First-principles data

Compound  Space group  Case  Functional  Remark  Ionization potential [eV]  measured
PbZnS2  Cm  (010) surface, 7.5 Å film  GGA-PBE  doubtful: the cells may differ in a second way, such as a distortion that only some of them made, so their differences needn't come from the stated change  5.2  -
cubic lanthanum(III) hydride  -  (110) face, 9.7-Å-thick slab  r²SCAN  -  2.5  -
ordered BiBr<sub>0.5</sub>I<sub>2.5</sub>  Cm  ultrathin sheet, number of layers: 4  HSE06  doubtful  7.1  -
SrH<sub>2</sub> (strontium dihydride)  Fm-3m  (110) face, 8.3-Å-thick slab  LDA  -  3.6  -
alpha-quartz germanium oxide  P3<sub>2</sub>21  (0001) face, 5.7-Å-thick slab  PBE0@PBE  -  9.9  -
TiSSe  -  Fe replacing Ti (FeTi) in a sheet, 14.3% Fe-doped  GGA-PBEsol  doubtful  6.1  -
MoSSe  P-3m1  ultrathin sheet, 1L nanosheet  LDA  doubtful  6.2  -
rock-salt SnTe  Fm-3m  (110) surface, 4.5 Å film  GGA-PBE  -  4.6  -
tetradymite-type Sb<sub>2</sub>SeTe<sub>2</sub>  R-3m  ultrathin sheet, number of layers: 2  PBE+D3(BJ)  -  4.7  -
ordered Sc<sub>0.5</sub>Ga<sub>0.5</sub>N  P3m1  (11-20) face, 6.7-Å-thick slab  LDA  -  4.8  -
SnO (stannous oxide)  Pmn2<sub>1</sub>  ultrathin sheet, 1L nanosheet  PBE+D3(BJ)  -  5.4  SnO (P4/nmm): ionisation energy 4.65 eV (film, p-type, measured in air, photoelectron spectroscopy in air)
NaLaO<sub>2</sub> (sodium lanthanum oxide)  -  film with its surfaces parallel to the (110) planes, with a thickness of about 8 Å  r²SCAN  -  3.5  -
1T-tin(IV) sulfide  -  ultrathin sheet, number of layers: 2  PBE+D3  -  7.0  SnS2 (P-3m1): ionisation energy 6.44 eV (single crystal, 300 K, slight surface contamination, possible band bending, XPS)
WS<sub>2</sub> (tungsten disulphide)  P6<sub>3</sub>/mmc  ultrathin sheet, 1L nanosheet  LDA  -  5.9  WS2 (R3m): ionisation energy 5.74 eV (film, 1 layer)
CsSbF<sub>6</sub> (caesium hexafluoroantimonate)  R-3  (11-20) face, 11.3-Å-thick slab  r2SCAN+D3(BJ)  -  10.0  -
perovskite strontium tin oxide  Pnma  (001) face, 8.7-Å-thick slab  HSE06@PBE  -  7.2  SrSnO3 (Pnma): ionisation energy 7.923 eV (film, 11 nm, in situ UPS)
CdPbSeTe  P3m1  (11-20) face, 6.9-Å-thick slab  HSEsol  -  5.4  -
rock-salt NaCl  Fm-3m  (110) surface, 12.1 Å film  MS2  -  6.5  NaCl (Fm-3m): ionisation energy 8.54 eV (photoelectric threshold)
ordered In<sub>0.5</sub>Ga<sub>0.5</sub>N  -  film with its surfaces parallel to the (11-20) planes, thickness t ≈ 8 Å (ordered-cell indices)  PW91  -  5.4  -
NaHFCl  R3m  (11-20) face, 6.1-Å-thick slab  r²SCAN  -  7.1  -
AgCu<sub>3</sub>O<sub>2</sub>  R-3m  (0001) face, 9.4-Å-thick slab  LDA  -  5.9  -
BiSb<sub>3</sub>Se<sub>2</sub>Te<sub>4</sub>  -  neutral Se vacancy (VSe) (next to 2 Bi and 4 Sb) in a sheet, simulation box of 20 atoms  PBE+D3  -  4.5  -
ordered Hg<sub>0.5</sub>Cd<sub>0.5</sub>Se  -  film with its surfaces parallel to the (11-20) planes, approx. thickness 9 Å, S instead of the outermost Se  r2SCAN+D3(BJ)  -  6.0  -
calcium acetylide-II  -  (010) face, 6.1-Å-thick slab  HSE06@PBE  -  5.8  -
In<sub>2</sub>Ga<sub>4</sub>SeS<sub>5</sub>  -  ultrathin sheet  HSE06  -  6.5  -
LaYO<sub>3</sub> (lanthanum yttriate)  R32  (10-10) face, 6.9-Å-thick slab  r²SCAN  -  4.6  -
SnSb<sub>2</sub>Te<sub>4</sub>  -  Bi replacing Sb (BiSb) in a sheet, 1/8 substitution  WC  -  5.0  -
PbS (lead sulphide)  -  ultrathin sheet  LDA  doubtful  7.0  -
ordered Mg<sub>0.8</sub>Zn<sub>0.2</sub>S  C2/m  (100) face, 10.6-Å-thick slab  vdW-DF-cx  -  4.8  -
rutile stannic oxide  P4<sub>2</sub>/mnm  (001) face, 9.7-Å-thick slab  r2SCAN+rVV10  -  6.9  SnO2 (P42/mnm): ionisation energy 8.6 eV
wolframite indium orthotantalate  P2/c  (010) face, 17.4-Å-thick slab  LDA  -  7.4  -
YSc<sub>2</sub>In<sub>2</sub>N<sub>5</sub>  Immm  (010) face, 7.0-Å-thick slab  GGA-PBE  -  4.0  -